C8P4N12S8 (P-1): calculated and measured properties

Volume
- calculated, r2SCAN+rVV10: 17.74 Å³/atom
- experiment: 19.72 Å³/atom (diffraction)
- experiment: 19.10 Å³/atom (diffraction)